Computed values

* hexagonal Sr₃SeTe₂ (P6̄m2): PBEsol+D3(BJ) electron effective mass m* 0.47 m0
* trigonal ScIn₃O₆ (P3̄m1): r2SCAN+rVV10 electron effective mass m* 0.27 m0
* MnHfO3 (R-3): PBE+U electron effective mass m* 0.43 m0
* La2Zr2O7 (Fd-3m), -0.8% uniaxial strain along [001]: DFT (LDA) electron effective mass m* 0.87 m0
* orthorhombic K₂AuAs (Cmcm): DFT-PBEsol electron effective mass m* 0.27 m0
* rhombohedral Li₂ZrTeO₆ (R3): PBE+rVV10L electron effective mass m* 0.80 m0
* orthorhombic K₃SbS₄, +2% biaxial strain in (001), no Poisson relaxation: DFT (LDA) electron effective mass m* 0.45 m0
* Sb₂Ge₃O₉, free-standing 2D crystal, εyy = +1.5%, other strain components zero, y in-plane and ⊥ shortest lattice vector: DFT-r2SCAN electron effective mass m* 5.19 m0
* tetragonal TiSiO₄ (P4̄2₁m): DFT-PBE electron effective mass m* 2.17 m0
* cubic ordered PbHf₀.₅Ti₀.₅O₃ (Fm3̄m): DFT-r2SCAN (remark: doubtful) electron effective mass m* 0.85 m0
* cubic double perovskite Cs₂NaBiI₆, +1.5% biaxial strain in (111), no Poisson relaxation: DFT-PBE (remark: doubtful) electron effective mass m* 0.34 m0
* rhombohedral SrCdSn₂O₆ (R3): DFT-PBEsol electron effective mass m* 0.24 m0
* zinc-blende GaP (F-43m): DFT-PBE electron effective mass m* 0.10 m0; vs experiment: electron mass 0.25 m_e (n-type, cyclotron mass, B along [100], pulsed-field cyclotron resonance)
* cubic BaF2 (Fm-3m): rev-vdW-DF2 electron effective mass m* 0.49 m0
* orthorhombic CuGaSiO₄ (I2₁2₁2₁), at p = 3 GPa: rSCAN electron effective mass m* 0.50 m0
* Ba2TiZrO6 (P4/mmm), -2% uniaxial strain along [100]: DFT-PBEsol electron effective mass m* 0.57 m0
* monoclinic ordered Al₀.₅Ga₀.₅P₀.₅As₀.₂₅Sb₀.₂₅ (Cm), -0.5% (100) biaxial strain: DFT-PBEsol (remark: doubtful) electron effective mass m* 0.14 m0
* tetragonal ordered Ge₀.₅Si₀.₅S₂ (P4̄m2): PBE+D3(BJ) electron effective mass m* 0.42 m0
* ordered InTe₀.₅Se₀.₅, free-standing 2D crystal: DFT-PBEsol electron effective mass m* 0.41 m0
* tetragonal SrTiO3 (I4/mcm), -3.6% biaxial strain in the (001) plane, other dimensions held: DFT-PBE (remark: doubtful) electron effective mass m* 0.67 m0; vs experiment: unstrained SrTiO3 (I4/mcm): electron mass 1.5 m_e (single crystal, quantum oscillations)
* GeBiSbTe4 (R-3m), +2% uniaxial strain along [1-100], other dimensions held: rVV10 electron effective mass m* 0.13 m0
* monoclinic BeZnSTe (Cm), +1.6% biaxial strain in (001), no Poisson relaxation: DFT-r2SCAN (remark: doubtful) electron effective mass m* 0.43 m0
* orthorhombic ordered Mg₀.₇₅Zn₀.₂₅S₀.₇₅Se₀.₂₅ (Pmm2): WC electron effective mass m* 0.21 m0
* rhombohedral ZnTlGaO₄ (R3m), at p = 1.5 GPa: SCAN electron effective mass m* 0.17 m0